Computed values

Crystal  Space group  System  measured  Theory  Remark  Result
RbCeSe2  R-3m  -  volume = 32.86 Å³/atom (153 K, diffraction)  r²SCAN  -  volume 33.5 Å³/atom
AlPd2ScSr  No. 119  neutral Sr self-interstitial (Sr_i), 25-atom host supercell  -  r²SCAN  -  largest shift of a host atom 1.056 Å
ordered Hg0.5Zn0.5S  No. 6  neutral S vacancy defect (v_S) (site 5 of 6), 24-atom host supercell  -  PBEsol  -  theoretical widest gap near the Fermi level 0.523 eV; theoretical gap between filled and empty levels 0.523 eV
NiCaSb2  No. 129  -  -  PBEsol+DMFT  -  largest lasting moment of a d shell in the paramagnet 0.072 μB; largest instantaneous moment of a d shell 0.948 μB
MoNbTa3S10  No. 8  Se substitutional on S (Se_S) (site 7 of 10), 1 out of 30  -  r2SCAN+SOC  doubtful: it includes the strain energy of another functional's geometry  substitution energy 0.46 eV
tetragonal zircon bismuth vanadate  No. 141  P substitutional on Bi (P_Bi), 1 out of 6  -  r²SCAN  -  lattice constant a 7.309 Å; lattice constant c 6.482 Å; mean distance from the doped site to its 8 nearest neighbours 2.502 Å; change in volume per atom 0.682 %
InAuMgCa  No. 12  (110) face, film thickness 4.1 Å  -  r²SCAN  -  mean distance to the nearest neighbour 2.737 Å; distance between the film's outermost nuclei 2.921 Å; shortest distance between two atoms 2.620 Å
YLaSbO2  No. 107  (100) face, film thickness 5.9 Å  -  PBEsol  -  density of states within about 0.2 eV of the Fermi level 0.281 states/eV per atom
YPt2Zn  P4/mmm  neutral Zn vacancy, 32-atom cell  -  PBEsol  -  density of states within about 0.4 eV of the Fermi level 0.245 states/eV per atom
RbKC2  Pnma  -  -  PET-MAD-S 1.6 (machine-learned potential)  -  lowest optical phonon at the zone centre (negative if imaginary) 52.55 cm⁻¹
Al4PAsSb2  No. 38  -  -  PET-OMat-S (machine-learned potential)  -  bulk modulus 59 GPa
Ta2NbVW2Mo2  Cmcm  -  -  r²SCAN  -  mean distance from V to its 8 nearest neighbours 2.750 Å
Ru6Ti5As  -  (001) slab, slab thickness of about 13 Å, indexed in the ordered cell, Ti atoms nearest the surface replaced with V  -  PBEsol  -  density of states within about 0.2 eV of the Fermi level 0.635 states/eV per atom; spin polarisation near the Fermi level -4.08 %; largest spin moment on one atom 0.701 μB
SnSc3  No. 221  -  -  vdW-DF-cx  -  density of states within about 0.4 eV of the Fermi level 1.602 states/eV per atom
Y2BaS3  No. 164  Ta substitutional on Y (Ta_Y), 1 out of 8  -  BEEF-vdW  doubtful: it includes the strain energy of another functional's geometry  substitution energy 4.18 eV
Ga2NP  Cm  neutral Ga-on-P antisite (site 2 of 2), 32-atom cell, from the pure elements  -  r²SCAN  doubtful  formation energy 2.46 eV
MnTlAsI6  No. 149  -  -  vdW-DF2  -  largest spin moment on one atom 4.231 μB
InRu4Hf5  No. 123  (110) face, film thickness 6.7 Å  -  r²SCAN  -  density of states within about 0.2 eV of the Fermi level 0.799 states/eV per atom
Ag2BaGeS4  No. 23  neutral Ag-on-Ba antisite defect (Ag_Ba), 32-atom simulation cell, with respect to the elemental phases  -  vdW-DF2  doubtful: it includes the strain energy of another functional's geometry  formation energy 5.37 eV
Ir4Zn5  I4/mmm  (110) surface, 22.5 Å film  -  r²SCAN  -  surface energy 2.38 J/m2
CaP2O4H4  C2/c  neutral O vacancy (2-fold site), 44-atom cell, from the pure elements  -  SevenNet-l3i5+D3(BJ) (machine-learned potential)  doubtful: it relaxed to a cell whose proportions differ from the given one's by over 8%  formation energy 4.27 eV
Ni4TiHf3Si4  No. 215  -  -  MACE-MPA-0 (machine-learned potential)  -  transverse speed of sound in a polycrystal 3.039 km/s; elastic Debye temperature 404.2 K
Mn2YPN  No. 63  (100) face, film thickness 3.6 Å  -  PBEsol  -  work function 3.84 eV
PdCo5Fe  No. 160  (11-20) face, film thickness 3.8 Å  -  PBEsol  -  surface energy 2.55 J/m2